DFT results

formula & space group & system & experiment & functional & result \\
\hline
InGa5N6 & Cm & -0.5% biaxial strain in the (001) plane & - & DFT (PBEsol) & lattice constant a 11.92 Å; lattice constant b 3.217 Å; lattice constant c 7.730 Å; density 6.354 g/cm³; mean distance to the nearest neighbour 1.952 Å; shortest distance from N to its first shell of neighbours 1.913 Å \\
HfNbGe2Si2 & C2 & -0.5% uniaxial strain along [010] & - & DFT (PBE) & lattice constant a 5.051 Å; lattice constant b 8.637 Å; lattice constant c 5.127 Å; density 8.062 g/cm³; mean distance to the nearest neighbour 2.645 Å; shortest distance from Hf to its first shell of neighbours 2.680 Å \\
monoclinic ordered NiSi$_{0.75}$Ge$_{0.25}$ & Pm, No. 6 & -0.75% equibiaxial strain in (010) & - & DFT (PBE) & lattice constant a 5.211 Å; lattice constant b 3.409 Å; lattice constant c 5.650 Å; density 6.481 g/cm³; mean distance to the nearest neighbour 2.300 Å; shortest distance from Si to its first shell of neighbours 2.277 Å \\
trigonal Ga$_{3}$PAs$_{2}$ & P3m1, No. 156 & - & - & DFT (PBEsol) & lattice constant a 3.936 Å; lattice constant c 19.47 Å; density 4.958 g/cm³; mean distance to the nearest neighbour 2.401 Å; shortest distance from Ga to its first shell of neighbours 2.366 Å; longest distance from Ga to its first shell of neighbours 2.459 Å \\
NbSnO4 & Cmmm & at 6 GPa & - & DFT (PBEsol) & lattice constant a 6.728 Å; lattice constant b 6.838 Å; lattice constant c 3.070 Å; density 6.482 g/cm³; mean distance to the nearest neighbour 2.014 Å; shortest distance from Nb to its first shell of neighbours 1.979 Å \\
hexagonal ReB$_{2}$ & - & under uniaxial strain of -1% in the [1-100] direction & unstrained ReB2 (hexagonal ReB2, P63/mmc): a = 2.899 Å (synchrotron powder XRD); unstrained ReB2 (hexagonal, P63/mmc): density = 12.68 g/cm³ (theoretical density) & DFT (PBEsol) & lattice constant a 2.875 Å; lattice constant c 7.471 Å; density 12.82 g/cm³; mean distance to the nearest neighbour 1.949 Å; shortest distance from Re to its first shell of neighbours 2.226 Å; longest distance from Re to its first shell of neighbours 2.249 Å \\
monoclinic ordered ZnGe$_{0.5}$Si$_{0.5}$N$_{2}$ & Pc, No. 7 & - & - & DFT (PBEsol) & lattice constant a 5.109 Å; lattice constant b 6.331 Å; lattice constant c 5.338 Å; density 5.530 g/cm³; mean distance to the nearest neighbour 1.845 Å; β of the conventional cell 90.02 ° \\
GaSb-I & - & - & a = 6.096 Å (zincblende, 298 K), density = 5610 kg/m³ (zincblende, 298 K) & DFT (PBEsol) & lattice constant a 6.112 Å; density 5.571 g/cm³; mean distance to the nearest neighbour 2.646 Å; shortest distance from Sb to its first shell of neighbours 2.646 Å; longest distance from Sb to its first shell of neighbours 2.646 Å \\
trigonal Ge$_{2}$SbGaTe$_{5}$ & P3m1, No. 156 & -2% equibiaxial strain in (0001) & - & rev-vdW-DF2 & lattice constant a 4.110 Å; lattice constant c 17.07 Å; density 6.479 g/cm³; mean distance to the nearest neighbour 2.904 Å; shortest distance from Sb to its first shell of neighbours 2.987 Å; longest distance from Sb to its first shell of neighbours 3.168 Å \\
monoclinic ordered Ge$_{0.25}$Si$_{0.75}$O$_{2}$ & P2/m, No. 10 & +1% equibiaxial strain in (001) & - & DFT (PBE) & lattice constant a 4.334 Å; lattice constant b 2.774 Å; lattice constant c 8.528 Å; density 4.614 g/cm³; mean distance to the nearest neighbour 1.812 Å; shortest distance from Si to its first shell of neighbours 1.792 Å \\
trigonal Ru$_{2}$NiGe$_{2}$Si & P3m1, No. 156 & P = 3 GPa & - & DFT (PBEsol) & lattice constant a 4.149 Å; lattice constant c 5.142 Å; density 9.405 g/cm³; mean distance to the nearest neighbour 2.491 Å; shortest distance from Ge to its first shell of neighbours 2.473 Å; longest distance from Ge to its first shell of neighbours 2.996 Å \\
tetragonal lead mercury tin sulfide Pb$_{3}$HgSnS$_{5}$ & I4mm, No. 107 & P = 2 GPa & - & DFT (PBEsol) & lattice constant a 4.076 Å; lattice constant c 28.41 Å; density 7.748 g/cm³; mean distance to the nearest neighbour 2.751 Å; shortest distance from S to its first shell of neighbours 2.635 Å; longest distance from S to its first shell of neighbours 3.027 Å \\